Simulation summary

Within DFT-PBEsol, tetragonal CoLiBr4 (I-4) is found to have a volume of 28.7 Å³ per atom.
rhombohedral RuLaSr2O6 (R-3) was studied in GAM (remark: not the ground state), where its volume equals 15.4 Å³ per atom.
Within DFT-PBEsol, trigonal Cu2KRbSe2 (P-3m1) is found to have a volume of 24.5 Å³ per atom.
Within HISS, TiS2 (P42/mnm) is found to have a volume of 19.3 Å³ per atom. As measured, TiS2 (C2/m) has a volume of 39.12 Å³/atom (diffraction).